Task: estimate the r²SCAN result for zirconium monogermanide [No. 194] (starting prototype: wurtzite).
Answer: mass per unit volume 5.386 g/cm³, average nearest-neighbor distance ⟨d$_{NN}$⟩ 2.684 Å, length of lattice vector a 4.662 Å, unit cell dimension c 5.367 Å and minimum distance from Zr to any other atom 2.684 Å

Q: What does PET-OMat-S (machine-learned potential) give for BaSrIrZn6 [P3m1] (remark: doubtful: it relaxed to a cell whose proportions differ from the given one's by over 8%; without LO-TO splitting)?
A: The highest Γ-point phonon frequency is 175 cm-1.

Task: estimate the GGA-PBEsol result for Ba1 Ga2 Hf1 O6 [No. 123].
Answer: enthalpy of formation -2.32 eV atom⁻¹

Q: What does SevenNet-l3i5 (machine-learned potential) give for ordered AuAlTe$_{0.25}$Se$_{1.75}$ [No. 6]?
A: The enthalpy of formation is -0.52 eV atom⁻¹.

Q: What does r2SCAN+D4 give for C$_{14}$H$_{12}$O$_8$S$_4$ [No. 2]?
A: The V/N is 11.1 Å3/atom.
Experimentally, it has a volume of 11.43 Å³/atom (100 K, diffraction).

Task: estimate the r²SCAN result for Li4 Zn3 [No. 139] (in the unit cell of Ag$_4$Zn$_3$).
Answer: theoretical E$_g$ 0.00 eV

Task: estimate the DFT-LDA result for monoclinic zirconia [No. 14] (under +4.5% shear between [010] and [100]).
Answer: theoretical minimum direct energy gap 3.649 eV
In experiments on unstrained ZrO2 (monoclinic, P21/c), the smallest direct gap is 5.3 eV (electron energy loss spectroscopy).

Q: What does r²SCAN give for Gd4BiSbS4 [P4/mmm]?
A: The V/N is 28.1 Å3/atom.

Task: estimate the rVV10 result for ordered SnSe$_{0.25}$S$_{1.25}$Te$_{0.5}$ [No. 1] (in the unit cell of Pt$_4$SeS$_5$Te$_2$).
Answer: density of states N(E) averaged over approximately E$_F$ ± 0.4 eV 0.293 states/eV per atom

Q: What does PET-OMat-S (machine-learned potential) give for Co1 Pd9 V2 [No. 123]?
A: The frequency of the lowest Γ-point optical mode (negative values denote imaginary frequencies) is 77.76 cm-1.

Q: What does HSE give for rock-salt ScSb [Fm-3m]?
A: The incompressibility is 72 GPa.
Experiment gives ScSb (Fm-3m) a bulk modulus of 58 GPa.

Q: What does OFR2 give for Ni1 O6 Pt1 Sr2 [No. 148] ((11$\bar{2}$0) biaxial strain, ε = -1.5%)?
A: The theoretical E$_g$ is 0.00 eV.

Task: estimate the rev-vdW-DF2 result for NbWSe2Te2 [P3m1] (+1% biaxial strain in the (0001) plane, other dimensions held).
Answer: strain-induced change in total energy 2.282 meV atom⁻¹ and mean biaxial stress (tension positive) 1.628 GPa

Q: What does GGA-PBEsol give for In2B3P2Sb3 [R3m]?
A: The density of states N(E) averaged over approximately E$_F$ ± 0.2 eV is 0.262 states/eV per atom.

Task: estimate the GGA-PBEsol result for Al1 In1 S3 [No. 161].
Answer: V/N 19.2 Å3/atom

Task: estimate the r2SCAN+D3(BJ) result for Hf2 Se6 V1 [No. 12].
Answer: density of states N(E) averaged over approximately E$_F$ ± 0.2 eV 0.370 states/eV per atom, spin polarisation near the Fermi level 69.10 % and highest spin magnetic moment among all atomic sites 1.393 μ_B